First-principles data

According to r2SCAN meta-GGA, Y4C3 (space group I-43d, #220) (remark: without LO-TO splitting) has a top zone-centre optical mode of 527 cm^-1.
According to r2SCAN+U, K2Co(HPO3)2·2H2O (space group C2/m, #12) (remark: without LO-TO splitting) has a top zone-centre optical mode of 3497 cm^-1.
At the r2SCAN meta-GGA level, SmPd2Ge2 (space group I4/mmm) (remark: without LO-TO splitting) shows a top zone-centre optical mode of 248 cm^-1.
At the r2SCAN+rVV10 level, AsTeS2 (space group P1, #1) (remark: without LO-TO splitting) shows a top zone-centre optical mode of 372 cm^-1.
At the r2SCAN meta-GGA level, Ta5Ni4P4 (space group I4/m, #87) (remark: without LO-TO splitting) shows a top zone-centre optical mode of 419 cm^-1.
At the r2SCAN meta-GGA level, Gd3ScO6 (space group Cmc2_1, #36) (remark: without LO-TO splitting) shows a top zone-centre optical mode of 642 cm^-1.
At the DFT (PBEsol) level, gadolinium stannate (Gd2Sn2O7) (space group Fd-3m, #227) (remark: without LO-TO splitting) shows a top zone-centre optical mode of 707 cm^-1. In the lab, it shows a highest zone-centre phonon of 741 cm⁻¹ (Raman).
According to r2SCAN meta-GGA, SrGa2GeO6 (space group C2/c, #15) (remark: has imaginary modes; without LO-TO splitting) has a top zone-centre optical mode of 902 cm^-1.
According to r2SCAN meta-GGA, Ag6RuF12 (space group R-3) (remark: without LO-TO splitting) has a top zone-centre optical mode of 572 cm^-1.
According to r2SCAN meta-GGA, Rb3TlF6 (space group I4/mmm, #139) (remark: has imaginary modes; without LO-TO splitting) has a top zone-centre optical mode of 493 cm^-1.
According to r2SCAN+rVV10, AgAsSe3F6 (space group C2/m) (remark: without LO-TO splitting) has a top zone-centre optical mode of 695 cm^-1.
At the r2SCAN meta-GGA level, Nb6Co7 mu phase (remark: without LO-TO splitting) shows a top zone-centre optical mode of 321 cm^-1.
According to r2SCAN meta-GGA, lanthanum orthoantimonate (LaSbO4) (space group C2/c, #15) (remark: without LO-TO splitting) has a top zone-centre optical mode of 715 cm^-1.
At the r2SCAN meta-GGA level, Sr6TiO8 (space group Fm-3m, #225) (remark: without LO-TO splitting) shows a top zone-centre optical mode of 549 cm^-1.
At the r2SCAN meta-GGA level, K2LiCuH4 (space group Fddd, #70) (remark: has imaginary modes; without LO-TO splitting) shows a top zone-centre optical mode of 1380 cm^-1.
According to r2SCAN+U, MnIn(BF4)F2 (space group C2) (remark: has imaginary modes; without LO-TO splitting) has a top zone-centre optical mode of 1054 cm^-1.
At the r2SCAN meta-GGA level, Ca3(BO3)As (space group P6_3/mmc, #194) (remark: without LO-TO splitting) shows a top zone-centre optical mode of 1299 cm^-1.
At the r2SCAN+rVV10 level, I-Cu2MoS4 (space group I-42m) (remark: without LO-TO splitting) shows a top zone-centre optical mode of 456 cm^-1.
According to r2SCAN+U, BiMg2FeO6 (space group R3) (remark: without LO-TO splitting) has a top zone-centre optical mode of 623 cm^-1.
At the r2SCAN meta-GGA level, ordered GaAl2O5 (space group Pnnm, #58) (remark: has imaginary modes; without LO-TO splitting) shows a top zone-centre optical mode of 961 cm^-1.
At the r2SCAN meta-GGA level, Sr2Sb2O2S3 (space group C2/m, #12) (remark: has imaginary modes; without LO-TO splitting) shows a top zone-centre optical mode of 647 cm^-1.
According to r2SCAN meta-GGA, tetragonal bismuth titanate (remark: has imaginary modes; without LO-TO splitting) has a top zone-centre optical mode of 833 cm^-1.
At the r2SCAN meta-GGA level, tau-Ta2Ni21B6 (remark: without LO-TO splitting) shows a top zone-centre optical mode of 580 cm^-1.
At the r2SCAN meta-GGA level, aluminum arsenide (AlAs) (remark: without LO-TO splitting) shows a top zone-centre optical mode of 358 cm^-1. In experiments on it, the highest zone-centre phonon is 363 cm⁻¹ (zinc blende, Raman).